Within rev-vdW-DF2, P4Se4 in I-42m is found to have an atomic volume of 25 Å^3/atom.
AlBe2N3O5Si3 in Pm, No. 6 was studied in r2SCAN meta-GGA, where its atomic volume equals 10 Å^3/atom.
Ni5SbTe2 in I4/mmm, No. 139 was studied in r2SCAN+rVV10, where its atomic volume equals 17 Å^3/atom.
Al4O20Zn15 in I-4, No. 82 was studied in r2SCAN meta-GGA, where its atomic volume equals 12 Å^3/atom.
Within r2SCAN meta-GGA, Be3MoN4 in Pmn2_1, No. 31 is found to have an atomic volume of 9 Å^3/atom.
chalcopyrite MgSb2Sn was studied in r2SCAN+rVV10, where its atomic volume equals 34 Å^3/atom.
Within r2SCAN meta-GGA, Hf2NiAs2 in P63/mmc is found to have an atomic volume of 17 Å^3/atom.
Within r2SCAN meta-GGA, phosphorus pentoxide (P2O5) in P321, No. 150 is found to have an atomic volume of 10 Å^3/atom. In experiments on P2O5 (Pnma), the volume is 11.69 Å³/atom (diffraction).
InMoS2 in P-3m1, No. 164 was studied in r2SCAN+rVV10, where its atomic volume equals 20 Å^3/atom.
bismuth nitride (BiN) in R3m, No. 160 was studied in r2SCAN meta-GGA, where its atomic volume equals 18 Å^3/atom.
Within r2SCAN+rVV10, MgZn4S5 in Imm2 is found to have an atomic volume of 20 Å^3/atom.
Within HSE06 hybrid DFT, GaHfNbO6 in Pna2_1, No. 33 is found to have an atomic volume of 11 Å^3/atom.
Within DFT (PBEsol), Ca4In2N in I4_1/amd, No. 141 is found to have an atomic volume of 24 Å^3/atom.
Within r2SCAN meta-GGA, O14ScSi4Y3 in P2, No. 3 is found to have an atomic volume of 13 Å^3/atom.
B2OS2 in Cmc2_1, No. 36 was studied in HSE06 hybrid DFT, where its atomic volume equals 13 Å^3/atom.
Within r2SCAN+U, CuO6Sr2Ta in I4/m, No. 87 is found to have an atomic volume of 12 Å^3/atom.
Within r2SCAN meta-GGA, AlGeTi in Cmmm, No. 65 is found to have an atomic volume of 16 Å^3/atom.
Within r2SCAN meta-GGA, Be4MoO7 in P6_3mc, No. 186 is found to have an atomic volume of 9 Å^3/atom.
Within r2SCAN+rVV10, bismuth iodate sulfate (Bi(IO3)(SO4)) in P2_1/c, No. 14 is found to have an atomic volume of 13 Å^3/atom.
cubic potassium tantalate was studied in r2SCAN meta-GGA, where its atomic volume equals 13 Å^3/atom. In the lab, KTaO3 (Pm-3m) shows a volume of 12.69 Å³/atom (298 K, diffraction).
Within r2SCAN meta-GGA, Ga9ON7 in P3m1 is found to have an atomic volume of 12 Å^3/atom.
GeIn2MgP4 in Pmn2_1, No. 31 was studied in r2SCAN meta-GGA, where its atomic volume equals 24 Å^3/atom.
Within r2SCAN+U, Cu7Na14O28Sn2Ti5 in P2/m, No. 10 is found to have an atomic volume of 11 Å^3/atom.
Within r2SCAN meta-GGA, Hf2O6Ti in P4_2/mnm, No. 136 is found to have an atomic volume of 12 Å^3/atom.